* In3Ga4P5As2 (space group Cm): TPSSh computed maximum bandgap in the neighbourhood of the Fermi energy 0.997 eV, computed energy gap between occupied and unoccupied states 0.997 eV
* Al3B4N7 (space group R3m): revTPSS computed maximum bandgap in the neighbourhood of the Fermi energy 3.022 eV, computed energy gap between occupied and unoccupied states 3.022 eV
* TaSc2LiO6 (space group R3): r2SCAN meta-GGA computed maximum bandgap in the neighbourhood of the Fermi energy 4.732 eV, computed energy gap between occupied and unoccupied states 4.732 eV
* Mo3WS6Se2 (space group Imm2), neutral S on the Se site, 24-atom cell: HSE06 hybrid DFT computed maximum bandgap in the neighbourhood of the Fermi energy 1.198 eV, computed energy gap between occupied and unoccupied states 1.198 eV
* tetragonal MoBaO4, Na on the Ba site, 1 in 4: PBE0 (remark: doubtful: the run may have ended in a false, metastable or unconverged electronic or spin state) computed maximum bandgap in the neighbourhood of the Fermi energy 5.058 eV, computed energy gap between occupied and unoccupied states 0.000 eV, maximum site-projected spin moment 0.172 μ_B [experimental value: undoped MoBaO4 (scheelite, I41/a): optical gap 4.47 eV (powder, ball-milled 30 min at 850 rpm, crystallite size 27 nm, UV-Vis absorption)]
* YBO2Se (space group Cmc21), S on the O site (next to 2 B), 1 in 12: HSE06 hybrid DFT computed maximum bandgap in the neighbourhood of the Fermi energy 3.311 eV, computed energy gap between occupied and unoccupied states 3.311 eV [experimental value: undoped YBO2Se (Cmc21): band gap 3.45 eV (optical)]
* 24R-SiC (space group R3m): rev-vdW-DF2 computed maximum bandgap in the neighbourhood of the Fermi energy 1.758 eV, computed energy gap between occupied and unoccupied states 1.758 eV [experimental value: band gap 2.73 eV (24R, 8 K, exciton energy gap)]
* Nb2O5 (space group P-1), Ga substituting for Nb, 1 in 8: r2SCAN+D3(BJ) computed maximum bandgap in the neighbourhood of the Fermi energy 1.469 eV, computed energy gap between occupied and unoccupied states 0.000 eV [experimental value: undoped Nb2O5 (phase not stated): band gap 3.4 eV (approximate)]
* Al2In5As4Sb3 (space group Cm): evGW0@r2SCAN computed maximum bandgap in the neighbourhood of the Fermi energy 0.482 eV, computed energy gap between occupied and unoccupied states 0.482 eV
* Al2In3P2As3 (space group Imm2), neutral As interstitial, 30-atom cell: HSE06 hybrid DFT (remark: doubtful: a missing or small moment may come from starting with too little spin, or none) computed maximum bandgap in the neighbourhood of the Fermi energy 0.329 eV, computed energy gap between occupied and unoccupied states 0.000 eV, total magnetic moment per cell 0.000 μ_B, maximum site-projected spin moment 0.000 μ_B
* HgSr2P2 (space group Cmc21): PBEsol+D3 computed maximum bandgap in the neighbourhood of the Fermi energy 0.464 eV, computed energy gap between occupied and unoccupied states 0.464 eV
* KRb4I5 (space group Immm): HSE06 hybrid DFT computed maximum bandgap in the neighbourhood of the Fermi energy 4.799 eV, computed energy gap between occupied and unoccupied states 4.799 eV
* ZnMgSiO4 (space group Cm): r2SCAN meta-GGA computed maximum bandgap in the neighbourhood of the Fermi energy 3.025 eV, computed energy gap between occupied and unoccupied states 3.025 eV
* Y2MnS4 (space group Cmc21), neutral S vacancy (site 3 of 4), 28-atom cell: GAM (remark: not the ground state) computed maximum bandgap in the neighbourhood of the Fermi energy 0.530 eV, computed energy gap between occupied and unoccupied states 0.000 eV
* Ti2Hf3S4Se6, Nb on the Ti site (next to 1 S and 5 Se) in a sheet, 1 in 4: r2SCAN meta-GGA (remark: doubtful: the cells may differ in a second way, such as a distortion that only some of them made, so their differences needn't come from the stated change) computed maximum bandgap in the neighbourhood of the Fermi energy 0.281 eV
* ilmenite SnCdO3, Ca on the Sn site, 1 in 8: r2SCAN meta-GGA computed maximum bandgap in the neighbourhood of the Fermi energy 1.590 eV, computed energy gap between occupied and unoccupied states 0.020 eV [experimental value: undoped SnCdO3 (ilmenite, R-3): band gap 3.07 eV]